First-principles data

Q: What does MACE-MPA-0 (machine-learned potential) give for TiV2HfSi4 (Pmm2) (at 10 GPa)?
A: The volume is 13.4 Å³/atom.

Task: estimate the PBEsol result for TiNbSi4 (I4/mmm).
Answer: volume 16.2 Å³/atom

Q: What does PBE+D3(BJ) give for NaLiB2O4 (I-4) (-2.4% uniaxial strain along [110])?
A: The volume is 7.9 Å³/atom.

Q: What does PET-OMAD-S+D3(BJ) (machine-learned potential) give for Al3GaO6 (R3) (at 8 GPa)?
A: The volume is 8.4 Å³/atom.

Task: estimate the r2SCAN result for Sr2SnPbO6 (Fm-3m).
Answer: volume 14.3 Å³/atom

Q: What does SevenNet-0 (machine-learned potential) give for HfTi6N7 (C2/m)?
A: The volume is 9.9 Å³/atom.

Task: estimate the MACE-MPA-0 (machine-learned potential) result for FeMo (P4/mmm).
Answer: volume 13.6 Å³/atom

Q: What does SevenNet-l3i5 (machine-learned potential) give for RuNiGeSi (Pmn21)?
A: The volume is 13.8 Å³/atom.

Q: What does PBEsol give for ordered Ga0.25Sc0.75N (Pmmm)?
A: The volume is 10.8 Å³/atom.

Task: estimate the PBEsol result for NiCoO2 (R-3m).
Answer: volume 8.8 Å³/atom

Q: What does PW91 give for β-SrBr2 (Fm-3m)?
A: The volume is 34.5 Å³/atom.
As measured, SrBr2 (P4/n) has a volume of 32.08 Å³/atom (diffraction).

Task: estimate the PET-OMat-S (machine-learned potential) result for TaSc (P-3m1).
Answer: volume 20.7 Å³/atom

Q: What does LDA+SOC give for AcH2 (Fm-3m) (uniaxial strain ε = -2.25% along [111])?
A: The volume is 16.0 Å³/atom.

Task: estimate the PBE+D3(BJ) result for ordered HgS0.5Se0.5 (R3m).
Answer: volume 27.7 Å³/atom

Q: What does MACE-MPA-0 (machine-learned potential) give for HgLa2GeO6 (P4/mmm)?
A: The volume is 13.8 Å³/atom.

Q: What does PBEsol give for AgK2SbBr6 (Fm-3m)?
A: The volume is 33.3 Å³/atom.